| crystal | symmetry | case | method | remark | result | observed |
|---|---|---|---|---|---|---|
| trigonal ordered Hg0.5Mg0.5S | P3m1 | - | HSE06@PBE | - | calculated minimum direct band gap 1.750 eV | - |
| In4SbN3 | P-43m | - | PBE | doubtful: it includes the strain energy of another functional's geometry | formation energy 0.28 eV/atom | - |
| tetragonal Pb2SnS2Se | I4/mmm | -0.75% biaxial strain in the (001) plane | SCAN | - | V/N 26.1 A^3/atom | - |
| tetragonal TiSiC2 | P-4m2 | +2% biaxial strain in the (110) plane | rSCAN | doubtful | harmonic average of the effective mass of holes over crystal directions 0.779 m_0 | - |
| trigonal CaMg2Sb2 | P-3m1 | - | PBEsol | - | unit-cell parameter a 4.643 Å; c-axis lattice parameter 7.464 Å; ρ 3.959 g/cm³; average nearest-neighbor distance ⟨d_NN⟩ 2.920 Å | a = 4.66, c = 7.58 Å (diffraction), density 3.95 g/cm³ (Al2CaSi2 type, direct density measurement) |
| cubic perovskite potassium metatantalate | - | -2.4% biaxial strain in the (001) plane | PBE | - | V/N 12.5 A^3/atom | unstrained KTaO3 (Pm-3m): volume 12.69 Å³/atom (298 K, diffraction) |
| trigonal ordered Sn0.25Si0.75 | P3m1 | on the lattice of GeSi3 | PBEsol | doubtful | mean density of states in a window of roughly ±0.2 eV centred on E_F 0.123 states/eV per atom | - |
| cristobalite-like germanium(IV) selenide | I-42d | - | PBEsol | - | m_e* 0.55 m_0 | - |